Computed values

Q: What does DFT (PBEsol) give for KCoO2 [P4/nmm] (-2% biaxial strain in the (001) plane) (remark: not the ground state)?
A: The minimum optical phonon frequency ω_min at the Γ point (imaginary modes negative) is -118.8 cm⁻¹.

Task: estimate the PET-OMAD-S (machine-learned potential) result for Hf2TiAlC4 [Pmmm].
Answer: incompressibility 230 GPa

Task: estimate the PET-OMAD-S (machine-learned potential) result for TaAu2 [P6/mmm].
Answer: G_Hill 73.28 GPa, VRH Young's modulus 197.2 GPa, elastic constant C11 345.4 GPa, elastic constant C12 199.3 GPa, elastic constant C13 109.7 GPa and elastic constant C33 387.4 GPa

Task: estimate the DFT (PBEsol) result for Ir2MnGa [P4/mmm].
Answer: magnetic moment 1.03 Bohr magnetons per atom

Task: estimate the DFT (PBEsol) result for ordered NbW0.5Mo0.5 [Pmmm].
Answer: vt (polycrystal) 2.705 km/s and Debye temperature from elastic constants 356.4 K

Task: estimate the MS1 result for KLi2F3 [I4/mmm].
Answer: formation enthalpy -2.89 eV/atom

Q: What does Hartree-Fock give for AgNaCdSiS4 [I-4] (on the lattice of AgCuCdSiS4) (remark: doubtful: it relaxed to a cell whose proportions differ from the given one's by over 8%; without LO-TO splitting)?
A: The highest Γ-point phonon frequency is 554 cm⁻¹.

Task: estimate the MACE-MPA-0 (machine-learned potential) result for IrC [P63/mmc] (on the lattice of IrB) (remark: without LO-TO splitting).
Answer: highest Γ-point phonon frequency 86 cm⁻¹

Q: What does DFT (r2SCAN) give for BaSrMgTe3 [Cmcm]?
A: The electron effective mass m* is 0.41 m₀.

Task: estimate the MACE-MPA-0 (machine-learned potential) result for Pd5Ge [C2/m].
Answer: formation enthalpy -0.29 eV/atom

Task: estimate the hybrid DFT (HSE06) result for Ba5In [P4/mmm].
Answer: incompressibility 10 GPa

Q: What does PET-MAD-S 1.6 (machine-learned potential) give for La2Zn2AlGa [Cm]?
A: The formation enthalpy is -0.57 eV/atom.

Q: What does DFT (r2SCAN) give for HfSeH2 [Pmn21] (+2% uniaxial strain along [100])?
A: The maximum distance from H to its first-shell neighbors is 2.195 Å and the average lateral strain is -0.324 %.

Task: estimate the spline MEAM (force field) result for Si [C2/m] (+2% uniaxial strain along [100]).
Answer: energy difference ΔE with respect to the unstrained lattice 2.635 meV per atom and σ (uniaxial, tension positive) 2.156 GPa

Task: estimate the MACE-MPA-0+D3(BJ) (machine-learned potential) result for KGaO2 [Pna21].
Answer: formation enthalpy -2.06 eV/atom

Q: What does DFT (PBEsol) give for Ti4RuPd [P4/mmm] (-1% biaxial strain in the (001) plane)?
A: The minimum optical phonon frequency ω_min at the Γ point (imaginary modes negative) is 105.8 cm⁻¹.

Task: estimate the DFT (PBEsol) result for MnCo3 [R-3m] (remark: doubtful; without LO-TO splitting).
Answer: highest Γ-point phonon frequency 269 cm⁻¹

Task: estimate the GW (G0W0 from r²SCAN) result for LaAlTe2 [Pm] (-3.6% uniaxial strain along [001]).
Answer: computed energy gap 0.71 eV

Task: estimate the DFT (PBEsol) result for CuAgGa2Se2Te2 [P1] (remark: without LO-TO splitting).
Answer: highest Γ-point phonon frequency 232 cm⁻¹

Task: estimate the WC result for Li2SiS3 [Cmc21] (at 6 GPa).
Answer: atomic volume 17.3 Å^3/atom

Task: estimate the hybrid DFT (HSE06) result for LuBiO4 [P2/c] (remark: doubtful).
Answer: electron effective mass m* 0.34 m₀

Q: What does PET-OMat-S+D3(BJ) (machine-learned potential) give for H4NF-I (at 9 GPa)?
A: The atomic volume is 7.6 Å^3/atom.
Experimentally, H4NF (P63mc) at ambient pressure has a volume of 10.17 Å³/atom (diffraction).

Q: What does DFT (PBEsol) give for LiBr [P42/mnm] (remark: without LO-TO splitting)?
A: The highest Γ-point phonon frequency is 365 cm⁻¹.
When LiBr (Fm-3m) is measured, the highest zone-centre phonon is 170 cm⁻¹ (film, far-infrared transmission).

Task: estimate the DFT (PBEsol) result for ZrTi2O6 [Cm] (at 10 GPa).
Answer: minimum optical phonon frequency ω_min at the Γ point (imaginary modes negative) 124.6 cm⁻¹, relative permittivity εr (electronic contribution, averaged over directions) 5.972 and static refractive index n(0) averaged over directions 2.444

Task: estimate the DD-RSH-CAM result for Sr3Y2Ag2O5Se2 [I4/mmm].
Answer: computed direct gap Eg,dir 2.806 eV

Q: What does DFT (r2SCAN) give for CuPS3 [P42/mnm] (+3.6% uniaxial strain along [001]) (remark: without LO-TO splitting)?
A: The highest Γ-point phonon frequency is 565 cm⁻¹.

Task: estimate the DFT (PBEsol) result for MgCdPbZnSe4 [I-4] (+2% uniaxial strain along [110], other dimensions held).
Answer: energy difference ΔE with respect to the unstrained lattice 1.988 meV per atom and σ (uniaxial, tension positive) 1.122 GPa

Task: estimate the non-SCC DFTB (tight binding) result for pyrite-type SiO2 (at 6 GPa).
Answer: minimum optical phonon frequency ω_min at the Γ point (imaginary modes negative) 378.9 cm⁻¹

Task: estimate the PET-MAD-S 1.6 (machine-learned potential) result for Sc2PtPd [Fm-3m] (remark: without LO-TO splitting).
Answer: highest Γ-point phonon frequency 240 cm⁻¹

Task: estimate the DD-r²SCANH+SOC result for HfZr2S6 [P-31m].
Answer: computed energy gap 1.89 eV

Q: What does HISS give for Zr2V3Mn [R-3m] (remark: without LO-TO splitting)?
A: The highest Γ-point phonon frequency is 297 cm⁻¹.

Task: estimate the LC-ωPBE result for Ba2LuFeO6 [Fm-3m] (remark: not the ground state).
Answer: G_Hill 99.30 GPa, VRH Young's modulus 247.8 GPa, elastic constant C11 302.8 GPa, elastic constant C12 93.95 GPa, elastic constant C44 96.03 GPa and largest on-site spin moment 2.607 μ_B